Calculations on HfPdCu2 (space group Pmmn) with r2SCAN yield a states at the Fermi level of 0.42 per eV per atom.

With r2SCAN, we obtain for MgPd2Zn (space group P4/mmm, #123) a resistivity times mean free path along worst axis of 17.6 ×10⁻¹⁶ Ω m².

Calculations on YPdAl6 (space group P4/mmm, #123) with r2SCAN yield a shear modulus of 50.6 GPa, a Young's modulus of 129 GPa, a Poisson ratio of 0.27, a density of 3.96 g/cm³, a hydrostatic bulk modulus of 94.5 GPa and a universal anisotropy index of 0.33.

Calculations on KTa(AsO4)2 (space group C2/m, #12) with r2SCAN yield a hole mass (at 19° from [10−1]) of 3.5 m_e, a hole mass (along b) of 4.7 m_e and a hole mass (at 15° from [101]) of 15 m_e.

Calculations on Ba3Mg3Al8 (space group Immm, #71) with r2SCAN yield a colour CIELAB (L*) of 82, a colour CIELAB (a*) of 1, a colour CIELAB (b*) of -3 and a colour CIELAB (C*) of 3.

Calculations on YCuGe3 (space group P2/m, #10) with r2SCAN yield a states at the Fermi level of 0.19 per eV per atom.

Calculations on the 99Ru Mössbauer spectrum of Sc2RuZn4 (space group P4/nmm, #129) with r2SCAN yield an isomer shift against Ru metal (Ru) of -0.36 mm/s, a quadrupole coupling (Ru) of 1.47 mm/s, a field gradient Vzz (Ru) of 19.0 ×10²¹ V/m² and a field gradient's asymmetry (Ru) of 0.00.

With r2SCAN, we obtain for La3Pd3Ga (space group C2/m) a states at the Fermi level of 0.78 per eV per atom.

Calculations on Y5RuAg2 (space group Pbam, #55) with r2SCAN yield a formation energy of -0.3 eV/atom.

Calculations on Sr2TaMoO6 (space group P21/c, #14) with r²SCAN+U yield a bulk modulus of 171 GPa.

Calculations on Ca2Au3In (space group Fmmm) with r2SCAN yield a field gradient Vzz (In) of 25.6 ×10²¹ V/m², a field gradient's asymmetry (In) of 0.06, a quadrupole coupling size (In) of 477 MHz and a highest NQR line (In) of 79.5 MHz.

Calculations on ScNiAl2 (space group Cmcm, #63) with r2SCAN (remark: metallic, and in good metals electrons carry most of the heat) yield an electronic thermal conductivity by Wiedemann Franz at 300 K of 43 W/(m K), a bulk over shear modulus of 1.56, a longitudinal sound speed of 7.13 km/s, a transverse sound speed of 4.19 km/s, a mean sound speed of 4.64 km/s, a Debye temperature of 551 K and a minimum lattice thermal conductivity of 1.4 W/(m K).

Calculations on Cs3Cd2PuBr9 (space group P-3m1, #164) with r²SCAN+rVV10 yield a net magnetic moment of 0.0 μB/atom.

Calculations on Y5Ge4 (space group Cmce, #64) with r2SCAN yield an elastic constant (C11) of 163 GPa, an elastic constant (C12) of 35.1 GPa, an elastic constant (C13) of 35.9 GPa, an elastic constant (C22) of 149 GPa, an elastic constant (C23) of 34.8 GPa and an elastic constant (C33) of 150 GPa.

Calculations on Cs2Cu2ZrS4 (space group C222, #21) with r²SCAN+rVV10 yield a distance to the next valence band of 0.01 eV.

Calculations on Ti3CrNi12 (space group P4/mmm, #123) with r2SCAN yield an electrons per atom (filled shells, Ti 3d) of 3.0, a band centre from the Fermi level (filled shells, Ti 3d) of -2.95 eV, an electrons per atom (filled shells, Cr 3d) of 5.1, a band centre from the Fermi level (filled shells, Cr 3d) of -2.31 eV, an electrons per atom (filled shells, Ni 3d) of 8.8 and a band centre from the Fermi level (filled shells, Ni 3d) of -2.24 eV.

With r2SCAN, we obtain for calcium pyrotantalate (space group C2/m, #12) an electron density of states mass of 7.6 m_e, an effective density of conduction states at 300 K of 5.2e+20 per cm³, a distance to the next conduction band of 0.08 eV, a hole mass of 2.4 m_e, a hole density of states mass of 2.7 m_e and an effective density of valence states at 300 K of 1.1e+20 per cm³.

With r2SCAN, we obtain for YWN3 (space group Cmcm) a distance to the next valence band of 0.21 eV.

Calculations on NiRh4 (space group Immm, #71) with r2SCAN yield a site moments (Ni) of 0.90 μB.

With r2SCAN, we obtain for Zr2Fe2Ge2C (space group C2/m) an elastic constant (C46) of -6.0 GPa.

Calculations on LaMnFeGe2 (space group I-4m2) with r2SCAN yield a log moment slope with log volume of 0.69 and a hydrostatic bulk modulus of 86.0 GPa.

With r2SCAN, we obtain for Sr3Ag4Sn2 (space group C2/m) a plasma frequency of 3.12 eV, a rms Fermi velocity of 4.15 ×10⁵ m/s, a resistivity times mean free path of 23.2 ×10⁻¹⁶ Ω m², a lowest plasma frequency of 2.13 eV, a highest plasma frequency of 3.90 eV and a resistivity times mean free path along best axis of 15.1 ×10⁻¹⁶ Ω m².

Calculations on K3ScSb2Se6 (space group C2/m, #12) with r²SCAN+rVV10 yield a hole mass (along b) of 0.36 m_e and a hole mass (along a) of 0.43 m_e.

With r2SCAN, we obtain for BaNi5As2 (space group Immm, #71) a quadrupole coupling size (As) of 50.5 MHz and a highest NQR line (As) of 26.8 MHz.

Calculations on C6H6AgClN4O4 (space group P-1, #2) with r²SCAN+rVV10 yield an elastic constant (C44) of 13.1 GPa, an elastic constant (C55) of 12.9 GPa, an elastic constant (C66) of 8.3 GPa, an elastic constant (C14) of 1.4 GPa, an elastic constant (C15) of 2.5 GPa and an elastic constant (C16) of 0.5 GPa.

With r²SCAN+rVV10, we obtain for CsScTeSe (space group R3m) an energy above hull of 20 meV/atom, a cohesive energy of 4.21 eV/atom, a density of 5.00 g/cm³ and a formation energy with spin-orbit coupling of -1.652 eV/atom.

Calculations on Co3Mn3Sn2O16 (space group Cm, #8) with r²SCAN+U yield a volume of 11 Å³/atom.

Calculations on MnF5 (space group P21, #4) with r²SCAN+U+rVV10 yield an elastic constant (C44) of 13.9 GPa, an elastic constant (C55) of 8.8 GPa, an elastic constant (C66) of 8.8 GPa, an elastic constant (C15) of -3.0 GPa, an elastic constant (C25) of 1.2 GPa and an elastic constant (C35) of -1.1 GPa.

With r²SCAN+rVV10, we obtain for CaSn2Bi2 (space group R-3m) a states at the Fermi level of 0.067 per eV per atom.

Calculations on SrAuAl2 (space group Cmcm, #63) with r2SCAN yield an elastic constant (C11) of 142 GPa, an elastic constant (C12) of 29.9 GPa, an elastic constant (C13) of 55.4 GPa, an elastic constant (C22) of 82.9 GPa, an elastic constant (C23) of 16.1 GPa and an elastic constant (C33) of 109 GPa.

With r2SCAN, we obtain for YPtAsO (space group P4/nmm, #129) a formation energy of -1.9 eV/atom.

Calculations on LaCu2Si2 (space group I4/mmm) with r2SCAN (remark: metallic, and in good metals electrons carry most of the heat) yield an electronic thermal conductivity by Wiedemann Franz at 300 K of 57 W/(m K), a bulk over shear modulus of 1.56, a longitudinal sound speed of 5.78 km/s, a transverse sound speed of 3.40 km/s, a mean sound speed of 3.77 km/s, a Debye temperature of 436 K and a minimum lattice thermal conductivity of 1.1 W/(m K). Measurements on it find a Debye temperature of 410 K (polycrystal, calorimetric, low-temperature specific heat by thermal relaxation).